DFT results

| Formula | Space group | Case | measured | Functional | Result |
|---|---|---|---|---|---|
| AuPd | #59 | - | - | PET-OMAD-S (machine-learned potential) | Hill shear modulus 44.04 GPa; VRH-averaged elastic modulus E 122.1 GPa; Poisson's ratio from the Hill-averaged bulk and shear moduli 0.387; longitudinal wave velocity of the polycrystalline aggregate 3.854 km/s; transverse acoustic velocity v_T in polycrystalline form 1.656 km/s; Θ_D (elastic) 222.6 K |
| SnNb2O6 | C2/c | -4.5% biaxial strain in the (001) plane, other dimensions held | unstrained SnNb2O6 (C2/c): band gap = 2.3 eV | TASK | theoretical band gap E_g 1.93 eV |